Simulation summary

[AK13] Cs3NaAuI2Cl in Pm: computed smallest valence-to-conduction band gap at the same k-point = 5.312 eV
[GLLB-SC] calcium lead fluoride CaPbF6 in Fm-3m, at 8 GPa: computed smallest valence-to-conduction band gap at the same k-point = 7.907 eV
[HISS] WSTe in R3m, -1% biaxial strain in the (0001) plane: computed smallest valence-to-conduction band gap at the same k-point = 2.257 eV
[BLYP] NaBaYWO6 in F-43m: computed smallest valence-to-conduction band gap at the same k-point = 2.629 eV
[TASK] Ca3AlGa2Si2NbO14 in C2, +0.5% uniaxial strain along [100]: computed smallest valence-to-conduction band gap at the same k-point = 4.941 eV
[DFT (LDA)] lithium bismuth sulfide LiBiS2 in R-3m, -0.75% biaxial strain in the (0001) plane: computed smallest valence-to-conduction band gap at the same k-point = 1.230 eV
[r²SCANh] rubidium lanthanum sulfide RbLaS2 in R3m, on the lattice of CsLaS2: computed smallest valence-to-conduction band gap at the same k-point = 3.953 eV
[hybrid DFT (HSE06)] Fr2Na6Te3Se in Fmm2: computed smallest valence-to-conduction band gap at the same k-point = 2.282 eV
[hybrid DFT (HSE06)] Sn2Cd2SSe3 in R3m: computed smallest valence-to-conduction band gap at the same k-point = 0.622 eV
[DD-RSH-CAM] In3AlP3As in Pmm2: computed smallest valence-to-conduction band gap at the same k-point = 1.580 eV
[DD-PBE0] Li4CuNBrCl in Imm2: computed smallest valence-to-conduction band gap at the same k-point = 3.238 eV
[HLE17] PtSBr2 in P21/m: computed smallest valence-to-conduction band gap at the same k-point = 1.683 eV
[HISS] La2TeSeH2 in P-6m2: computed smallest valence-to-conduction band gap at the same k-point = 2.762 eV
[SCAN] β-Ge3N4 in P63/m: computed smallest valence-to-conduction band gap at the same k-point = 2.635 eV
[DFT (r2SCAN)] HgMg3Se3Te in P3m1, +2.4% biaxial strain in the (11-20) plane: computed smallest valence-to-conduction band gap at the same k-point = 0.721 eV
[DFT (r2SCAN)] orthorhombic CsPbBr3 in Pnma, +1.6% uniaxial strain along [001], other dimensions held: computed smallest valence-to-conduction band gap at the same k-point = 3.415 eV
[LDA (VWN)] rubidium sodium zinc phosphide RbNaZn2P2 in P-3m1: computed smallest valence-to-conduction band gap at the same k-point = 0.662 eV
[r²SCANh] lutetium aluminum oxide LuAlO3 in R-3c: computed smallest valence-to-conduction band gap at the same k-point = 6.906 eV
[hybrid DFT (HSE06)] Hf3Ge3N8 in R-3m, +3% biaxial strain in the (11-20) plane: computed smallest valence-to-conduction band gap at the same k-point = 2.413 eV
[DD-RSH-CAM] Na2HgSiS3Te in Cm, on the lattice of Ag2HgSiS3Te: computed smallest valence-to-conduction band gap at the same k-point = 2.622 eV
[hybrid DFT (HSE06)] barium arsenide BaAs in P-6m2: computed smallest valence-to-conduction band gap at the same k-point = 1.513 eV
[HSE06+D3(BJ)] titanium zirconium tin sulfide TiZrSnS6 in Cm, +0.8% biaxial strain in the (001) plane: computed smallest valence-to-conduction band gap at the same k-point = 1.394 eV, elastic strain energy = 0.899 meV per atom, avg. in-plane stress (+ = tension) = 0.846 GPa
[hybrid DFT (HSE06)] ilmenite-type LiNbO3 in R-3, +4.5% shear strain between [1-100] and [11-20]: computed smallest valence-to-conduction band gap at the same k-point = 5.457 eV, elastic strain energy = 4.036 meV per atom, shear stress = 2.544 GPa [experiment: unstrained LiNbO3 (R3c): smallest direct gap 3.9 eV (single crystal, 298 K, direct transition)]
[hybrid DFT (HSE06)] thallium vanadium oxide Tl3VO4 in Imm2, -0.75% uniaxial strain along [100]: computed smallest valence-to-conduction band gap at the same k-point = 3.595 eV
[DFT (r2SCAN)] cesium silver oxide Cs3AgO2 in Ibam: computed smallest valence-to-conduction band gap at the same k-point = 1.865 eV
[r²SCAN+rVV10] Ga3NO3 in R-3m, on the lattice of Al3NO3: computed smallest valence-to-conduction band gap at the same k-point = 3.288 eV
[DFT-PBEsol] ordered Sn1.5Si1.5N4 in R-3m: computed smallest valence-to-conduction band gap at the same k-point = 1.649 eV
[hybrid DFT (HSE06)] In5P2As2Sb in Cm: computed smallest valence-to-conduction band gap at the same k-point = 0.445 eV
[HSE06+D3(BJ)] SbClBr2 in P1: computed smallest valence-to-conduction band gap at the same k-point = 3.801 eV
[HSEsol] AlBN2 in Pm, +1.5% biaxial strain in the (100) plane, other dimensions held: computed smallest valence-to-conduction band gap at the same k-point = 4.456 eV
[CAM-B3LYP+SOC] K2ThCu2S4 in C2/m: computed smallest valence-to-conduction band gap at the same k-point = 4.810 eV [experiment: band gap 2.17 eV (optical measurement)]
[WC] ordered Mg0.75Zn0.25S in R-3m: computed smallest valence-to-conduction band gap at the same k-point = 2.047 eV